rVV10 gives monoclinic NaAsS2 in No. 14 a lattice constant a of 5.744 Å, a b lattice parameter of 11.468 Å, a lattice constant c of 5.643 Å and a lattice parameter β of 90.02 °.
optB88-vdW predicts that body-centered cubic Na has a bulk modulus K of 8 GPa. Experimentally, Na (Im-3m) has a bulk modulus of 6.42 GPa.
optB86b-vdW predicts that LaCuOSe in P4/nmm has an E_f of -2.11 eV/atom.
optB88-vdW gives anatase TiO2 an average volume per atom of 11.5 Å³/atom. In the lab, it shows a volume of 11.35 Å³/atom (298 K, diffraction).
revPBE predicts that orthorhombic CsB3O5 in No. 19 has an E_f of -2.30 eV/atom.
revPBE+D3 predicts that zircon LuVO4 has a calculated VBM–CBM gap of 2.93 eV. As measured, LuVO4 (I41/amd) has a band gap of 3.76 eV (optical absorption).
revTPSS predicts that C15 NbCr2 in No. 227 has a lattice constant a of 6.890 Å. Experimentally, NbCr2 (Fd-3m) has a = 6.971 Å (MgCu2 type).
MS2 predicts that hexagonal CaZnOS in No. 186 has a lattice constant a of 3.748 Å and a lattice constant c of 11.317 Å. As measured, CaZnOS (P63mc) has a = 3.757 Å (hexagonal).
revPBE+D3 gives tetragonal PbO in No. 129 a lattice constant a of 4.049 Å and a lattice constant c of 4.864 Å. Experiment gives it a = 3.976, c = 5.023 Å (tetragonal).
HSE06+D3 gives zinc-blende HgSe in F-43m a TO phonon frequency at Γ of 133 1/cm. In experiments on it, the zone-centre TO phonon is 130 cm⁻¹.
BEEF-vdW gives FeCr2O4 in Fd-3m a C33 of 209 GPa, a C44 of 83.6 GPa and a C66 of 83.6 GPa. When FeCr2O4 (Fd-3m) is measured, the C44 is 116.7 GPa (chromite, single crystal, 298 K).
HSE06 hybrid DFT predicts that α-CoI2 has an average volume per atom of 35.3 Å³/atom.
vdW-DF-cx gives karrooite (MgTi2O5) a shear modulus (isotropic average) of 73.2 GPa, an E_iso of 192 GPa, an effective isotropic Poisson ratio of 0.310, a C11 of 315 GPa, a C12 of 153 GPa and a C13 of 106 GPa. As measured, MgTi2O5 (Cmcm) has a Young's modulus of 250 GPa (298 K).
rVV10 predicts that chalcopyrite CuFeS2 has a site-resolved spin magnetic moment of Fe of 2.89 μB. Experiment gives it an ordered moment of 3.8 μB (chalcopyrite, for Fe).
r2SCAN+rVV10 gives rutile-type FeF2 a lattice constant a of 4.627 Å and a lattice constant c of 3.326 Å. Experimentally, it has a = 4.69, c = 3.31 Å (rutile).
mBJ gives BaV2O6·H2O in P212121 (on the r2SCAN structure) a calculated VBM–CBM gap of 3.84 eV.
B3LYP gives half-Heusler TiNiSn a calculated VBM–CBM gap of 1.11 eV.
HSEsol gives cubic Lu2O3 a calculated smallest direct gap of 5.28 eV. Experiment gives Lu2O3 (Ia-3) a band gap of 5.8 eV (cubic).
PBE0 predicts that double perovskite Cs2NaBiCl6 (structure relaxed with r2SCAN+rVV10) has a calculated smallest direct gap of 5.58 eV.
MS2 predicts that tetragonal Ca12Al14O33 in No. 82 has an E_f of -3.12 eV/atom. In the lab, Ca12Al14O33 (I-43d) shows a formation enthalpy of -19430 kJ/mol, or -3.4132 eV/atom (298 K).
MS2 gives marcasite-type FeSe2 a site-resolved spin magnetic moment of Fe of 0.00 μB.
B3LYP predicts that antifluorite Na2Te has a calculated VBM–CBM gap of 3.23 eV.
DFT-LDA gives YNiGe3 in Cmmm an E_f of -0.68 eV/atom.
vdW-DF3-opt2 gives monoclinic Na6Si3OS8 in No. 14 a lattice constant a of 6.758 Å, a b lattice parameter of 14.287 Å, a lattice constant c of 17.356 Å and a lattice parameter β of 112.54 °.